Relaxed structures from a DFT study of interstitial Mo in InAs (F-43m)

They can include metastable forms and reference structures, such as a clean host or a free molecule. Learned potentials proposed many of the starting structures, and made any amorphous part.

A periodic cell (As27In27Mo, charge +1, net moment 3 μB), relaxed in DD-RSH-CAM with forces of up to 0.24 eV/Å left:
55
Lattice="9.1235 0 -9.1235 0 9.1235 -9.1235 9.1235 9.1235 0" pbc="T T T"
In 15.22 15.22 -18.23
As 13.736 13.6 -16.777
As 10.664 10.683 -16.698
As 16.724 16.765 -16.723
In 9.114 6.105 -15.21
In 12.16 9.126 -15.191
As 13.857 16.573 -13.855
As 10.647 7.598 -13.686
As 13.695 10.633 -13.687
As 7.637 10.685 -13.664
As 16.788 13.619 -13.717
As 10.694 13.734 -13.632
Mo 12.045 15.677 -12.271
In 6.216 6.037 -12.204
In 9.142 9.123 -12.171
In 15.192 9.11 -12.16
In 12.175 12.111 -12.15
As 10.651 4.557 -10.655
As 7.619 7.607 -10.655
As 16.692 10.677 -10.674
As 13.635 13.761 -10.69
As 13.69 7.582 -10.644
As 4.591 10.637 -10.619
As 10.641 10.63 -10.631
As 7.551 13.6 -10.589
As 10.471 16.575 -10.471
In 9.092 0.12 -9.094
In 6.063 3.081 -9.145
In 9.125 6.073 -9.149
In 6.093 9.092 -9.115
In 12.176 9.108 -9.14
In 9.122 12.117 -9.09
In 2.996 6.038 -8.985
As 7.594 4.58 -7.617
As 4.551 7.608 -7.59
As 10.643 7.59 -7.635
As 7.628 10.572 -7.575
As 13.659 10.678 -7.638
As 10.607 13.621 -7.538
In 12.225 6.049 -6.253
In 6.108 0.124 -6.108
In 3.041 3.025 -6.052
In 9.125 3.088 -6.083
In 6.063 6.074 -6.088
In 6.113 12.119 -6.082
In 9.165 9.075 -6.044
As 4.558 4.556 -4.562
As 7.574 7.59 -4.566
As 10.664 10.618 -4.545
In 3.082 0.074 -3.014
In 0.035 3.022 -3.042
In 6.058 3.036 -3.048
In 8.949 6.047 -2.979
In 3.044 6.078 -3.047
In 3.035 3.034 -0.028

A periodic cell (As27In27Mo, charge +1, net moment 5 μB), relaxed in DD-RSH-CAM:
55
Lattice="9.1235 0 -9.1235 0 9.1235 -9.1235 9.1235 9.1235 0" pbc="T T T"
As 10.665 10.642 -16.722
As 13.704 13.664 -16.732
As 16.724 16.702 -16.728
As 10.647 7.59 -13.681
As 7.607 10.642 -13.664
As 13.692 10.626 -13.696
As 10.616 13.655 -13.717
As 16.735 13.67 -13.7
As 13.727 16.773 -13.719
In 9.132 3.052 -12.163
In 6.159 6.09 -12.175
In 9.132 9.108 -12.167
In 12.161 12.095 -12.17
Mo 12.155 15.238 -12.173
As 16.714 10.647 -10.674
As 10.646 4.557 -10.64
As 7.616 7.61 -10.628
As 13.684 7.587 -10.647
As 10.635 10.626 -10.639
As 4.584 10.655 -10.622
As 7.601 13.666 -10.628
As 13.701 13.667 -10.628
As 10.612 16.774 -10.599
In 9.066 0.062 -9.076
In 6.115 3.01 -9.092
In 9.136 6.078 -9.128
In 6.091 9.125 -9.115
In 12.166 9.107 -9.136
In 9.129 12.152 -9.119
In 3.032 6.089 -9.044
As 7.598 4.577 -7.607
As 4.577 7.611 -7.589
As 10.637 7.609 -7.612
As 7.61 10.639 -7.598
As 13.657 10.647 -7.615
As 10.631 13.67 -7.593
In 12.18 6.082 -6.156
In 6.129 0.061 -6.139
In 9.077 3 -6.128
In 3.044 3.051 -6.074
In 0.008 6.081 -6.074
In 6.078 6.079 -6.07
In 3.037 9.108 -6.074
In 9.127 9.12 -6.081
In 6.088 12.151 -6.079
As 4.566 4.558 -4.559
As 7.597 7.609 -4.57
As 10.629 10.658 -4.577
In 3.043 0.088 -3.039
In 6.081 3.047 -3.037
In 3.042 6.071 -3.04
In 9.055 6.084 -3.028
In 6.071 9.107 -3.041
In 3.045 3.046 -0.002
In 6.077 6.075 -0.008

A periodic cell (As27In27Mo, charge +3, net moment 1 μB), relaxed in DD-RSH-CAM:
55
Lattice="9.1235 0 -9.1235 0 9.1235 -9.1235 9.1235 9.1235 0" pbc="T T T"
As 13.728 13.641 -16.768
As 10.707 10.668 -16.702
As 16.731 16.689 -16.731
In 9.138 6.084 -15.186
As 10.651 7.581 -13.68
As 13.725 10.588 -13.723
As 16.755 13.645 -13.713
As 13.667 16.646 -13.684
As 7.625 10.657 -13.642
As 10.743 13.727 -13.599
In 6.264 6.092 -12.174
In 9.139 9.087 -12.177
In 12.169 11.952 -12.174
Mo 12.181 15.274 -12.154
As 10.659 4.56 -10.659
As 13.689 7.581 -10.657
As 16.716 10.652 -10.692
As 13.602 13.711 -10.737
As 10.65 16.649 -10.669
As 7.632 7.622 -10.607
As 4.595 10.643 -10.622
As 10.617 10.59 -10.618
As 7.58 13.637 -10.625
In 6.129 3.023 -9.076
In 9.15 6.06 -9.148
In 6.102 9.13 -9.11
In 12.178 9.079 -9.147
In 9.13 12.151 -9.127
In 9.062 0.125 -9.031
In 3.039 6.075 -8.948
As 7.608 4.599 -7.604
As 4.599 7.62 -7.586
As 10.615 7.615 -7.631
As 7.612 10.647 -7.604
As 13.626 10.656 -7.625
As 10.614 13.646 -7.574
In 12.178 6.067 -6.271
In 6.167 0.124 -6.173
In 9.1 3.042 -6.11
In 3.039 3.054 -6.05
In 6.061 6.061 -6.066
In 3.036 9.082 -6.067
In 9.121 9.124 -6.098
In 6.09 12.152 -6.087
As 4.553 4.56 -4.555
As 7.582 7.617 -4.609
As 10.618 10.644 -4.585
In 6.059 3.051 -3.052
In 3.048 0.144 -3.043
In 0.028 3.055 -3.038
In 3.046 6.078 -3.043
In 8.948 6.087 -3.035
In 6.079 9.085 -3.037
In 3.048 3.054 -0.037
In 6.08 6.082 -0.027
